- monoclinic Ga$_{4}$Se$_{7}$Sn in Pc, -1% strain applied along the [001] axis: r²SCAN cell parameter a 7.648 Å, b-axis length 6.759 Å, lattice parameter c 13.02 Å, ρ 4.881 g cm⁻³, average nearest-neighbour interatomic distance 2.427 Å, shortest center-to-vertex distance in the Sn coordination polyhedron 2.775 Å; vs experiment: Ga4Se7Sn (Pc): a = 7.577, b = 6.666, c = 13.023 Å (293 K, X-ray diffraction, on the paper's own axes); unstrained Ga4Se7Sn (monoclinic, Pc): density = 5.009 g/cm³ (single crystal, X-ray density)
- SnGe3Te4 in C2/m, -2.4% uniaxial strain along [100]: r²SCAN cell parameter a 13.89 Å, b-axis length 4.328 Å, lattice parameter c 7.503 Å, ρ 6.340 g cm⁻³, average nearest-neighbour interatomic distance 2.964 Å, shortest center-to-vertex distance in the Ge coordination polyhedron 2.924 Å
- ordered W$_{0.75}$Mo$_{0.25}$S$_{2}$, ultrathin sheet: GGA-PBEsol cell parameter a 6.291 Å, average nearest-neighbour interatomic distance 2.397 Å, thickness d from the bottommost to the topmost atom 3.130 Å
- hexagonal Al$_{3}$C$_{6}$Zr$_{4}$ in P6$_{3}$/mmc, +3% strain applied along the [0001] axis: r²SCAN cell parameter a 3.332 Å, lattice parameter c 34.03 Å, ρ 5.256 g cm⁻³, average nearest-neighbour interatomic distance 2.180 Å, shortest center-to-vertex distance in the C coordination polyhedron 1.924 Å, maximum first-shell bond length around carbon 2.416 Å
- hexagonal In$_{2}$Pt$_{3}$ in P6$_{3}$/mmc, -2.25% strain applied along the [0001] axis: GGA-PBEsol cell parameter a 5.607 Å, lattice parameter c 13.42 Å, ρ 14.82 g cm⁻³, average nearest-neighbour interatomic distance 2.725 Å, shortest center-to-vertex distance in the In coordination polyhedron 2.705 Å, maximum first-shell bond length around indium 2.880 Å; vs experiment: unstrained In2Pt3 (hexagonal Pt3Tl2 type, P63/mmc): a = 5.576, c = 13.692 Å (300 K, x-ray powder diffraction)
- trigonal Na$_{3}$O$_{9}$Sb$_{2}$Ta in P$\bar{3}$m1: LDA cell parameter a 5.499 Å, lattice parameter c 6.734 Å, ρ 6.003 g cm⁻³, average nearest-neighbour interatomic distance 2.102 Å
- monoclinic FeMg$_{2}$O$_{8}$V$_{3}$ in C2/m: PBE+U cell parameter a 10.49 Å, b-axis length 6.028 Å, lattice parameter c 6.041 Å, angle between the a and c axes of the conventional cell 125.0 deg
- tetragonal Ni$_{9}$Si$_{2}$Tm in I4$_{1}$/amd: GGA-PBE cell parameter a 9.731 Å, lattice parameter c 6.130 Å
- monoclinic SbSe$_{5}$Ta in Pm: PBE+D3(BJ) cell parameter a 6.249 Å, b-axis length 3.864 Å, lattice parameter c 9.458 Å, ρ 5.104 g cm⁻³, average nearest-neighbour interatomic distance 2.518 Å, angle between the a and c axes of the conventional cell 96.39 deg
- trigonal MoSTe$_{3}$Ti in P3m1, -2.25% strain applied along the [0001] axis: rev-vdW-DF2 cell parameter a 3.553 Å, lattice parameter c 13.20 Å, ρ 6.430 g cm⁻³, average nearest-neighbour interatomic distance 2.645 Å, shortest center-to-vertex distance in the S coordination polyhedron 2.420 Å, maximum first-shell bond length around sulfur 2.420 Å
- orthorhombic Ga$_{2}$HgS$_{4}$ in Ama2, +1.2% biaxial strain parallel to (001): r²SCAN cell parameter a 7.863 Å, b-axis length 7.901 Å, lattice parameter c 10.47 Å, ρ 4.784 g cm⁻³, average nearest-neighbour interatomic distance 2.310 Å, shortest center-to-vertex distance in the S coordination polyhedron 2.221 Å; vs experiment: unstrained Ga2HgS4 (I-4): density = 4.9 g/cm³
- tetragonal NbP in I4$_{1}$md, +0.5% biaxial strain parallel to (001): GGA-PBEsol cell parameter a 3.335 Å, lattice parameter c 11.22 Å, ρ 6.590 g cm⁻³, average nearest-neighbour interatomic distance 2.519 Å, shortest center-to-vertex distance in the P coordination polyhedron 2.519 Å, maximum first-shell bond length around phosphorus 2.531 Å; vs experiment: unstrained NbP (tetragonal, I41md): density = 6.5 g/cm³ (298 K); unstrained NbP (β, I41md): a = 3.34, c = 11.408 Å
- orthorhombic NbS$_{8}$W$_{3}$ in Pmm2, -0.5% biaxial strain parallel to (010): PBE+D3(BJ) cell parameter a 3.173 Å, b-axis length 12.00 Å, lattice parameter c 5.505 Å, ρ 7.140 g cm⁻³, average nearest-neighbour interatomic distance 2.410 Å, shortest center-to-vertex distance in the S coordination polyhedron 2.402 Å
- monoclinic ordered Ba$_{0.25}$Ca$_{0.75}$O in C2/m: GGA-PBEsol cell parameter a 11.63 Å, b-axis length 3.486 Å, lattice parameter c 6.186 Å, ρ 4.328 g cm⁻³, average nearest-neighbour interatomic distance 2.376 Å, angle between the a and c axes of the conventional cell 100.2 deg
- RbCuNiF6 in C2/c: PBE+U cell parameter a 10.26 Å, b-axis length 10.27 Å, lattice parameter c 7.222 Å, angle between the a and c axes of the conventional cell 134.6 deg
- tetragonal GeMgN$_{4}$Si$_{2}$ in I$\bar{4}$, under 16 GPa: GGA-PBEsol cell parameter a 4.898 Å, lattice parameter c 6.815 Å, ρ 4.248 g cm⁻³, average nearest-neighbour interatomic distance 1.833 Å, shortest center-to-vertex distance in the Mg coordination polyhedron 2.113 Å, maximum first-shell bond length around magnesium 2.113 Å
- rhombohedral CdMgSTe in R3m, +0.5% biaxial strain parallel to (11$\bar{2}$0): GGA-PBE cell parameter a 4.361 Å, lattice parameter c 21.67 Å, ρ 4.155 g cm⁻³, average nearest-neighbour interatomic distance 2.631 Å, shortest center-to-vertex distance in the Te coordination polyhedron 2.790 Å, maximum first-shell bond length around tellurium 2.834 Å
- orthorhombic Na$_{2}$O$_{5}$Si$_{2}$ in Ccc2, -0.5% biaxial strain parallel to (001): r²SCAN cell parameter a 6.367 Å, b-axis length 15.48 Å, lattice parameter c 4.958 Å, ρ 2.475 g cm⁻³, average nearest-neighbour interatomic distance 1.755 Å, shortest center-to-vertex distance in the O coordination polyhedron 1.584 Å; vs experiment: unstrained Na2O5Si2 (natrosilite (β), P21/c): density = 2.51 g/cm³ (calculated from X-ray cell)
- monoclinic GeNi$_{3}$PtSi$_{3}$ in Pm, +2% biaxial strain parallel to (001): GGA-PBEsol cell parameter a 5.373 Å, b-axis length 3.491 Å, lattice parameter c 5.630 Å, ρ 8.302 g cm⁻³, average nearest-neighbour interatomic distance 2.331 Å, shortest center-to-vertex distance in the Ni coordination polyhedron 2.253 Å
- Ti2Ru4RhAl3 in P4mm: GGA-PBEsol cell parameter a 3.017 Å, lattice parameter c 14.93 Å, ρ 8.359 g cm⁻³, average nearest-neighbour interatomic distance 2.585 Å, shortest center-to-vertex distance in the Rh coordination polyhedron 2.628 Å, maximum first-shell bond length around rhodium 3.017 Å
- K2HgTiTe4 in I-42m, -1.5% biaxial strain in the (001) plane: GGA-PBE cell parameter a 8.725 Å, lattice parameter c 7.120 Å, ρ 5.129 g cm⁻³, average nearest-neighbour interatomic distance 2.916 Å, shortest center-to-vertex distance in the K coordination polyhedron 3.560 Å, maximum first-shell bond length around potassium 3.781 Å
- orthorhombic Fe$_{2}$MnNi$_{7}$Pt$_{2}$ in Pmm2: GGA-PBE cell parameter a 3.643 Å, b-axis length 3.671 Å, lattice parameter c 10.89 Å, ρ 11.04 g cm⁻³, average nearest-neighbour interatomic distance 2.522 Å
- monoclinic CNTh in C2/m, +1% biaxial strain parallel to (100): r²SCAN cell parameter a 6.927 Å, b-axis length 4.011 Å, lattice parameter c 7.439 Å, ρ 8.301 g cm⁻³, average nearest-neighbour interatomic distance 1.992 Å, shortest center-to-vertex distance in the C coordination polyhedron 1.253 Å
- trigonal ordered Hf$_{0.6}$Zr$_{0.4}$Se$_{2}$ in P$\bar{3}$m1, -0.5% biaxial strain parallel to (0001): PBE+D3(BJ) cell parameter a 3.709 Å, lattice parameter c 30.38 Å, ρ 6.916 g cm⁻³, average nearest-neighbour interatomic distance 2.672 Å, shortest center-to-vertex distance in the Se coordination polyhedron 2.667 Å, maximum first-shell bond length around selenium 2.679 Å